First-principles data

Calculations on AgAl2Ni (space group Fm-3m) with GAM (remark: without LO-TO splitting) yield a highest Γ-point phonon frequency of 285 1/cm.
Calculations on C8H7BrO2Ru (space group P-1) (pressure: 6 GPa) with rVV10 (remark: doubtful: the cell isn't fully relaxed; without LO-TO splitting) yield a highest Γ-point phonon frequency of 3273 1/cm.
Calculations on CMoN3Zr3 (space group P4/mmm) with GGA-PBEsol (remark: without LO-TO splitting) yield a highest Γ-point phonon frequency of 577 1/cm.
With PET-OMat-S (machine-learned potential), we obtain for GeMnZn (space group P4/nmm) (remark: not the ground state; without LO-TO splitting) a highest Γ-point phonon frequency of 267 1/cm.
Calculations on C12H24MnN6O2S4 (space group P21/c) (at 2 GPa) with r2SCAN+D3(BJ) (remark: without LO-TO splitting) yield a highest Γ-point phonon frequency of 3535 1/cm.
Calculations on Co4GePt4 (space group I4/mmm) with SevenNet-0 (machine-learned potential) (remark: without LO-TO splitting) yield a highest Γ-point phonon frequency of 192 1/cm.
Calculations on C4H4N8O2 (space group P2_1/c) with PET-OMAD-S+D3(BJ) (machine-learned potential) (remark: without LO-TO splitting) yield a highest Γ-point phonon frequency of 3187 1/cm.
Calculations on HfLaO6P (space group P312) with GGA-PBEsol (remark: without LO-TO splitting) yield a highest Γ-point phonon frequency of 733 1/cm.
With GGA-PBEsol, we obtain for C12H30I4N2 (space group C2/m) (pressure: 1.5 GPa) (remark: without LO-TO splitting) a highest Γ-point phonon frequency of 3083 1/cm. When C12H30I4N2 (C2/m) at ambient pressure is measured, the highest zone-centre phonon is 3011 cm⁻¹ (ATR infrared).
Calculations on GaH6Y (space group Fm-3m) with GGA-PBEsol (remark: without LO-TO splitting) yield a highest Γ-point phonon frequency of 1886 1/cm.
With SevenNet-l3i5 (machine-learned potential), we obtain for Al3Mn2Ru (space group P4/mmm) (remark: without LO-TO splitting) a highest Γ-point phonon frequency of 338 1/cm.
With MACE-MPA-0 (machine-learned potential), we obtain for CoMoNb2 (space group P4/mmm) (remark: without LO-TO splitting) a highest Γ-point phonon frequency of 217 1/cm.
Calculations on AgAlTe2 (space group Pna2_1) with MACE-MPA-0 (machine-learned potential) (remark: without LO-TO splitting) yield a highest Γ-point phonon frequency of 296 1/cm.
With PET-OMAD-S (machine-learned potential), we obtain for Mg3S3Sn2Te2 (space group R3m) (remark: without LO-TO splitting) a highest Γ-point phonon frequency of 306 1/cm.
Calculations on Mg4Pb (space group P-3m1) with GGA-PBEsol (remark: without LO-TO splitting) yield a highest Γ-point phonon frequency of 250 1/cm.
With rev-vdW-DF2, we obtain for Ag2SrTe2 (space group P-3m1) (remark: without LO-TO splitting) a highest Γ-point phonon frequency of 127 1/cm.